hexagonal ThC (space group P63/mmc) by r2SCAN → volume 19.1 Å³/atom [expt.: ThC (Fm-3m): volume = 24.46 Å³/atom (diffraction)]
triclinic RaOs2O6 (space group P-1) by HSE06 → calculated least direct gap 1.66 eV
Na2CrTcO6 (space group P21/c) by r²SCAN+U → calculated band gap 0.74 eV
tetragonal Hf3B (space group P42/n) by r2SCAN → magnetic moment 0.00 μB/atom
orthorhombic Cr2Si (space group Pnma) by r2SCAN → density 5.50 g/cm³, cohesive energy 3.99 eV/atom, states at Fermi level 0.501 per eV per atom
B20 NiSi (space group P213), (201) surface, no spin by r2SCAN → work function 4.75 eV [expt.: NiSi (Pnma): work function = 4.82 eV]
orthorhombic CaMn5Al7 (space group Imm2) by r2SCAN → volume 15.9 Å³/atom
rhombohedral BaLa2Ga2As4 (space group R-3m) by r2SCAN → density 5.58 g/cm³, energy above competing phases 128 meV/atom, cohesive energy 4.14 eV/atom, states at Fermi level 0.02 per eV per atom
monoclinic Fe2HfSe4 (space group C2/m) by r²SCAN+rVV10 → formation energy -0.81 eV/atom
monoclinic Sr2Co2ScN3 (space group C2/m) by r2SCAN → calculated band gap 0.00 eV
orthorhombic Cr3C2 by r2SCAN → largest atomic moment 1.64 μB, magnetisation 0.00 T, size of the spin polarisation at Fermi level 0.00 %, lead of parallel spins over the best other order -50 meV per magnetic atom
monoclinic AuRuF7 (space group P21/c) by r²SCAN+rVV10 → density 5.57 g/cm³, energy above competing phases 16 meV/atom, cohesive energy 3.49 eV/atom